Calculations on orthorhombic V3TiN2 (space group Imma, orthorhombic) with DFT (PBEsol) yield an E_form of -1.2 eV/atom.

With hybrid DFT (HSE06), we obtain for gallium-site zinc (next to 12 Fe) in triclinic Ga3Fe7 (space group P-1, triclinic) (on 1 of 9 sublattice sites) a density of states within about 0.4 eV of the Fermi energy of 0.370 states/eV per atom, a near-EF spin polarization of -36.05 %, a cell spin magnetic moment of 56.19 μ_B and a largest local spin magnetic moment μ_spin of 2.911 μ_B.

Calculations on a neutral vanadium-on-molybdenum antisite (site 2 of 3) in rhombohedral Mo7V (space group R-3m, rhombohedral) (supercell size: 32 atoms) with hybrid DFT (HSE06) yield a density of states within about 0.4 eV of the Fermi energy of 0.411 states/eV per atom.

With DFT (r2SCAN), we obtain for a neutral silicon monovacancy (site 2 of 8) in rhombohedral ordered Si0.5Ge0.5 (space group R3m, rhombohedral) (supercell size: 48 atoms) a mean radial displacement of the defect's first coordination shell (positive outward) of -0.566 Å and a greatest distance moved by any host atom of 1.975 Å.

Calculations on the orthorhombic LiCNS (0 1 0) surface (space group Pnma, orthorhombic) (thickness t = 3.6 Å) with hybrid DFT (HSE06) yield an electron affinity of 1.5 eV.

With DFT (r2SCAN), we obtain for orthorhombic Zn3CoPt4 (space group Fmmm, orthorhombic) a calculated bandgap of 0.0 eV.

Calculations on the tetragonal Ga4Rh5Ti (1 1 0) surface (space group P4/mmm, tetragonal) (thickness t = 8.3 Å) with HSE12s yield a work function Φ of 4.7 eV.

Calculations on the (110) surface of Ru2CoCuAl2 (space group P4/mmm) (8.2 Å film) with HISS yield a calculated bandgap of 0.0 eV.

Calculations on tetragonal Al5Cu4Ni (space group P4/mmm, tetragonal) with r²SCAN+rVV10 yield a volume of 13 Å³ per atom.

With DD-r²SCANH, we obtain for orthorhombic gallium tantalate (GaTaO4) (space group Pnc2, orthorhombic) a calculated width of the largest electronic gap close to EF of 5.887 eV and a calculated energy separation between the highest filled and lowest empty states of 5.887 eV. Experiment gives GaTaO4 (P2/c) a band gap of 4.61 eV (powder, diffuse reflectance).

With DFT (PBEsol), we obtain for the (10-11) surface of GeSb2Se2Te2 (space group R-3m) (7.1 Å film) a work function Φ of 4.6 eV.

With DFT (r2SCAN), we obtain for zirconium-site sodium in hexagonal ZrHfAsP (space group P6_3mc, hexagonal) (on 1 of 8 sublattice sites) a density of states within about 0.4 eV of the Fermi energy of 0.325 states/eV per atom.